At the G0W0 with spin-orbit coupling level, the potassium silver fluoride KAgF<sub>4</sub> (I4/mcm, no. 140) shows a theoretical band gap of 5.83 eV.
At the r²SCAN+rVV10 level, K2S2O5 (P21/m) shows a bulk modulus of 26 GPa.
According to HSE06, Li9SbAs2 (I4/mmm) has a net magnetic moment of 0.00 μB per atom.
At the r2SCAN level, Cu2SnS3 (Cc) shows a density of 4.73 g/cm³, an energy above competing phases of 20 meV/atom and a cohesive energy of 3.72 eV/atom. As measured, it has a density of 4.708 g/cm³ (monoclinic, X-ray density).
According to r2SCAN, Ni<sub>2</sub>ZnGa intermetallic (Fm-3m, no. 225) has a net magnetic moment of 0.00 μB per atom.
According to r²SCAN with independent particles and HSE06's gap, at 589 nm, the potassium rhenium oxide KReO<sub>4</sub> (I4<sub>1</sub>/a, no. 88) (gap: HSE06, wavelength: 589, thickness: 500) has a refractive index at 589 nm, if that lies below the direct gap of 1.87 and a birefringence at 589 nm, if that lies below the direct gap of 0.004.
According to HSE06, the cesium zinc bromide CsZnBr<sub>3</sub> (Pm-3m, no. 221) has a theoretical least direct gap of 1.73 eV.
According to r2SCAN, Mg4(CN2)N2 (P2/m) has a theoretical least direct gap of 0.12 eV.
According to r2SCAN, NaNiAsO<sub>4</sub> (R-3, no. 148) has a formation energy of -1.55 eV per atom.
At the PBEsol level, the scandium iron silicide ScFe<sub>2</sub>Si<sub>2</sub> (Pbcm, no. 57) shows a volume of 12.7 Å³ per atom. Measurements on ScFe2Si2 (Pbcm) find a volume of 13.44 Å³/atom (diffraction).
At the PBE+U level, the lithium manganese fluoride LiMn<sub>2</sub>F<sub>6</sub> (Pc, no. 7) shows a formation energy of -2.96 eV per atom.
At the PBEsol level, Yb<sub>3</sub>O<sub>4</sub>Br (Cmcm, no. 63) shows an energy to lift an f electron into the empty bands, in the Hubbard-I limit of 7.5 eV.